Mn7C3 (Pnma): theory against experiment

Density: lab: 7.356 g/cm³ (X-ray) | calculated: DFT-r2SCAN 6.83 g/cm³
Volume: lab: 9.46 Å³/atom (298 K, diffraction); 9.47 Å³/atom (diffraction) | calculated: DFT-r2SCAN 10.23 Å³/atom
Formation energy: lab: -112.2 kJ/mol, or -0.1163 eV/atom (formation enthalpy, 298 K); -26.5 kcal/mol, or -0.115 eV/atom (formation enthalpy, 298 K) | calculated: DFT-r2SCAN 0.009 eV/atom